DFT results

PBE+D3(BJ) run on HgO in P3221, -0.75% uniaxial strain along [1-100] finished: atomic volume = 16.9 Å³ per atom [measured: unstrained HgO (Imm2): volume 16.13 Å³/atom (diffraction)]
rev-vdW-DF2 run on C7 Si5 in Amm2, under 1.5 GPa finished: atomic volume = 12.4 Å³ per atom
DFT (PBE) run on Ag1 Cd2 Fe1 Te4 in Cm, +3% equibiaxial strain in (001) finished: atomic volume = 33.7 Å³ per atom
SevenNet-0 (machine-learned potential) run on lanthanum vanadite in Pnma, +0.5% equibiaxial strain in (001) finished: atomic volume = 12.7 Å³ per atom [measured: unstrained LaVO3 (Pnma): volume 12.11 Å³/atom (diffraction)]
DFT (PBEsol) run on ordered Ge0.5Si0.5O2 in C222_1, -1% strain applied along the [001] axis finished: atomic volume = 13.4 Å³ per atom
BLYP+D3(BJ) run on Al1 As5 Ga3 Tl1 in R3m finished: atomic volume = 24.7 Å³ per atom
DFT (PBE) run on C4 Ni3 Ti2 in P6_3/mmc finished: atomic volume = 9.9 Å³ per atom
DFT (PBE) run on Ba2 Hf1 O6 V1 in P4/mmm finished: atomic volume = 13.8 Å³ per atom
DFT (PBEsol) run on Al4 Nb1 Ni2 Ta1 in Cm, +0.75% equibiaxial strain in (001) finished: atomic volume = 14.5 Å³ per atom
PBE+D3(BJ) run on S2 Se2 Sn1 Zr1 in Cm, -1.2% equibiaxial strain in (100) finished: atomic volume = 23.5 Å³ per atom
AM05 run on NaCu2Br3 in Cmcm finished: atomic volume = 27.7 Å³ per atom
DFT (PBEsol) run on thorium monosilicide in P6_3/mmc, -1.5% strain applied along the [0001] axis finished: atomic volume = 32.2 Å³ per atom [measured: unstrained ThSi (Pnma): volume 24.08 Å³/atom (diffraction)]
DFT (PBEsol) run on wurtzite aluminum antimonide in P6_3mc finished: atomic volume = 29.1 Å³ per atom [measured: AlSb (F-43m): volume 28.86 Å³/atom (diffraction)]
DFT (PBE) run on C5 Hf1 Si4 in R3m finished: atomic volume = 11.5 Å³ per atom
DFT (PBE) run on Ag5 In3 O4 in C2/m finished: atomic volume = 20.4 Å³ per atom
PET-OMat-S (machine-learned potential) run on SnSi in Pmma finished: atomic volume = 27.7 Å³ per atom
DFT (PBEsol) run on NiPtAg2Cu4 in P4/mmm, +2.4% biaxial strain in the (001) plane finished: atomic volume = 13.2 Å³ per atom
DFT (PBEsol) run on Ti2 W3 in C2/m finished: atomic volume = 15.6 Å³ per atom
DFT (PBEsol) run on Cs1 O9 W3 in P6/mmm finished: atomic volume = 14.0 Å³ per atom
DFT-LDA run on GaBP2 in P-4m2 finished: atomic volume = 15.4 Å³ per atom
r2SCAN+D3(BJ) run on α-antimony(III) oxide, -0.5% equibiaxial strain in (001) finished: atomic volume = 16.8 Å³ per atom [measured: unstrained Sb2O3 (Fd-3m): volume 17.34 Å³/atom (diffraction)]
PET-OMAD-S (machine-learned potential) run on Mo2 Nb2 W1 in R-3m finished: atomic volume = 16.2 Å³ per atom
SevenNet-l3i5 (machine-learned potential) run on Ge4 Pb1 Sn1 in C2 finished: atomic volume = 25.1 Å³ per atom
MACE-MPA-0 (machine-learned potential) run on La1 Lu1 O8 Ta2 in P2 finished: atomic volume = 13.3 Å³ per atom
PET-OMat-S (machine-learned potential) run on Co6 Ge4 Nb1 Si2 in P-6m2 finished: atomic volume = 12.7 Å³ per atom
DFT (PBEsol) run on Co2 Ni1 Ti1 in P4/mmm, -1.6% equibiaxial strain in (100) finished: atomic volume = 11.0 Å³ per atom
rev-vdW-DF2 run on Ge2 Si1 in I-4m2 finished: atomic volume = 22.7 Å³ per atom
DFT (PBEsol) run on Cr2 Cu1 Ga1 Se6 in R3, +0.5% strain applied along the [0001] axis finished: atomic volume = 19.3 Å³ per atom
PBE+D3(BJ) run on ordered HfS1.5Se0.5 in P3m1, under 2 GPa finished: atomic volume = 21.2 Å³ per atom
MACE-MPA-0 (machine-learned potential) run on γ-silicon nitride in Fd-3m, +1.5% equibiaxial strain in (001) finished: atomic volume = 8.7 Å³ per atom [measured: unstrained Si3N4 (P63/m): volume 10.39 Å³/atom (150 K, diffraction)]
DFT (PBEsol) run on Co1 Li7 Mn4 O12 in C2 (remark: not the ground state) finished: atomic volume = 8.4 Å³ per atom
DFT-LDA run on PtS2 in P-3m1 finished: atomic volume = 16.4 Å³ per atom [measured: volume 18.26 Å³/atom (diffraction)]